## CaLaMgTaO6 (space group Pc, no. 7)
the study of doping limits (r2SCAN, against HSE06's band edges) results
n-type Fermi-level pinning position below the conduction band edge: 1.18 eV
VBM-referenced Fermi energy at the hole-doping limit: 2.30 eV

## Ni2TiSn (space group Fm-3m)
r2SCAN+rVV10, harmonic results
min ω_opt(Γ) (r2SCAN, < 0 if imaginary): 118 cm^-1
max. phonon frequency at q = 0 (r2SCAN, without NAC): 226 cm^-1
ω_min at cell-doubling q-points (r2SCAN, negative if imaginary): -14 cm^-1
softest unstable phonon frequency calculated with the r2SCAN functional (negative, or 0 if there is none): -14 cm^-1
max. phonon freq. (r2SCAN): 257 cm^-1

## Cd(C6H4N5)2·2H2O (space group P21/c)
r2SCAN+rVV10 results
rigidity modulus: 11 GPa
Young's modulus (Y): 29 GPa

## Al2O3 (space group Pbcn), Ti on Al's site
r2SCAN, against HSE06's band edges results
donor ionization energy: 3.31 eV
acceptor ionization energy: 6.24 eV
deepest defect level measured from the nearest band edge: 3.31 eV

## La2O(CN2)2 (space group C2/c, no. 15)
r²SCAN results
K0: 99 GPa

## Nd2Ir (space group Pnma, no. 62)
r²SCAN results
K0: 68 GPa

## ErTa2N4 (space group Pnma, no. 62)
r²SCAN results
K0: 248 GPa

## AgMgGaSe3 (space group Cm, no. 8)
G0W0 with spin-orbit coupling results
calculated VBM–CBM gap: 1.59 eV

## Pb2Ti3O8 (space group C2/m)
r²SCAN results
r2SCAN high-frequency relative permittivity: 5.34

## GdV2O4 (space group I41/amd, no. 141)
r²SCAN results
remark: the magnetic order is undecided
maximum magnetic moment on an individual atom: 6.82 Bohr magnetons
μ0M: 0.00 T
absolute DOS spin polarization at EF: 0.00 %
magnetic energy difference ΔE = E_other − EFM (lowest-energy other order): -63 meV per magnetic atom

## ordered ZnTe0.8Se0.2 (space group P3m1, no. 156), Ag replacing Zn
r2SCAN+rVV10, against HSE06's band edges results
defect emission peak energy: 0.60 eV
classical carrier capture barrier ΔEb: 0.39 eV

## sodium peroxide(011) slab (space group Immm, no. 71)
the study of adsorption in HSE06+D4 (starting from r2SCAN's structures) results
hydrogen adsorption energy E_ads at the HSE06-D4 level: -1.03 eV

## Ba3Sr2Ta4O15 (space group P-3m1, no. 164)
r²SCAN results
rigidity modulus: 58 GPa
Young's modulus (Y): 151 GPa

## NaAg2SbO4 (space group P4122, no. 91)
r²SCAN results
mass density: 6.50 g/cm3
E_coh: 3.74 eV per atom

## huntite-type erbium iron borate (space group R32, no. 155)
r2SCAN+U results
atomic volume: 9.9 Å³ per atom
measured: volume = 10.03 Å³/atom (296 K, diffraction)

## PrPdPb (space group P-62m), (20-21) surface
r²SCAN results
surface energy per unit area: 0.96 J/m²